First-principles data

rhombohedral Pb3SnSe2Te2 in #160, Va_Te[0] (next to 6 Pb), relative to the pure elements, supercell of 32 atoms / HSE (remark: doubtful: it includes the strain energy of another functional's geometry) / E_f: 2.20 eV
Sc6AlGaO2 in Fmmm / r²SCAN / average nearest-neighbor distance around Al (CN = 16): 3.262 Å
orthorhombic ScZr2As in #63, Si_As, 1-in-6 replacement / r²SCAN / DOS near E_F (about ±0.4 eV): 0.820 states/eV per atom
monoclinic Ga6P5Sb in #8, (010) surface plane, 17.6 Å thick / r²SCAN+rVV10 / E_vac − E_CBM: 4.37 eV
CsCl-type RhIn, Na_Rh, 1-in-16 replacement / r²SCAN / DOS near E_F (about ±0.4 eV): 0.446 states/eV per atom
ScSe in P-6m2, I substituting for Se, 1 in 18 / r²SCAN+SOC / DOS near E_F (about ±0.4 eV): 0.981 states/eV per atom
orthorhombic InCu3O2 in #64 / GAM (remark: doubtful: the gap is so narrow that the bands may be crossed or inverted) / calculated minimum direct band gap: 0.437 eV
monoclinic Be8Se5O3 in #8 / HSE / 50th-percentile optical transition energy: 8.171 eV
tetragonal MnCo5 in #123 / r²SCAN / DOS near E_F (about ±0.2 eV): 0.748 states/eV per atom / near-E_F spin polarization: -54.02 % / maximum local spin moment: 3.100 μ_B
trigonal Ca2PbI6 in #162 / HSE06+D3 / lattice parameter a: 7.901 Å / c: 7.147 Å / density: 4.508 g cm⁻³ / average nearest-neighbor distance ⟨d_NN⟩: 3.156 Å / mean interlayer distance: 7.147 Å
trigonal BaRuV2O8 in #164, (10-10) surface plane, 4.8 Å thick / HSE / E_vac − E_CBM: 4.73 eV
monoclinic Pd5Al2 in #15 / r²SCAN / formation energy per atom: -0.68 eV/atom
tetragonal Sc3RhGa2 in #123, (110) surface plane, 9.3 Å thick / r²SCAN / DOS near E_F (about ±0.2 eV): 0.673 states/eV per atom
hexagonal Ca3AuSn3Ge2 in #189, (10-10) surface plane, 6.5 Å thick / GGA-PBEsol (remark: doubtful) / electron work function: 3.18 eV
monoclinic YCuTe2 in #10 / r²SCAN / lattice parameter a: 6.909 Å / unit cell dimension b: 4.332 Å / c: 7.499 Å
tetragonal Zr2Pd9Cu in #123, Cu_Pd[0] (site 2 of 4), supercell of 24 atoms / r²SCAN / average nearest-neighbor outward relaxation at the defect site: -0.009 Å / maximum displacement of a host atom from its unrelaxed position: 0.068 Å
Zr12O3N in P312 / GGA-PBEsol / mean atomic volume: 17.5 Å³ per atom
perite (PbBiO2Cl) / HSE / mean atomic volume: 19.9 Å³ per atom; vs measured: volume 19.49 Å³/atom (diffraction)
monoclinic Ba2GeO2S2 in #11, (010) surface plane, 6.1 Å thick / HSE / calculated minimum direct band gap: 4.364 eV
trigonal MnSeF in #156, 2D sheet, layer count 2 / r²SCAN / calculated bandgap: 0.00 eV
hexagonal Ca2HfIr3 in #194, (10-10) surface plane, 9.8 Å thick / PET-OMat-S (machine-learned potential) / surface formation energy: 1.21 J m⁻²
trigonal Hf2TaS4Te2 in #156 / HSE06+D3(BJ) / DOS near E_F (about ±0.4 eV): 0.285 states/eV per atom
hexagonal Sc2Ni3Si in #194, (10-10) surface plane, 4.3 Å thick / HSE12 / DOS near E_F (about ±0.2 eV): 0.268 states/eV per atom
tetragonal Mg25Mn2Se27 in #119, pair in the middle configuration / GGA-PBEsol / net μ_spin per cell: 10 μ_B / maximum local spin moment: 4.254 μ_B / pair interaction energy (negative = attractive): -0.004 eV
tetragonal Ta2Ir2Au in #127, Ir_Ta[0], supercell of 30 atoms / HSE / DOS near E_F (about ±0.4 eV): 0.421 states/eV per atom
W2SnTe2S2Se2, 2D sheet / GGA-PBEsol / electron work function: 4.82 eV
tetragonal TiV2Cr in #123, (110) surface plane, 6.2 Å thick / GGA-PBEsol / electron work function: 4.70 eV
Co3NiAl4 in P4/mmm, neutral Ni vacancy, 32-atom cell / GGA-PBEsol / DOS near E_F (about ±0.4 eV): 0.483 states/eV per atom / net μ_spin per cell: 0.000 μ_B / maximum local spin moment: 0.000 μ_B
hexagonal Pd7B3 in #186, Va_B[0], in the palladium-rich limit, using a cell of 40 atoms / GGA-PBEsol / E_f: -0.14 eV
LaCu2GeSi in I4mm, As substituting for Si, 1 in 5 / SevenNet-l3i5 (machine-learned potential) / substitution energy: -0.34 eV
trigonal Rb2KNb3O9 in #156 / HSE / calculated bandgap: 4.13 eV
orthorhombic HBiSe2O6 in #36, 2D sheet, layer count 2 / PBEsol+D3(BJ) (remark: doubtful) / valence band maximum below the vacuum level: 5.65 eV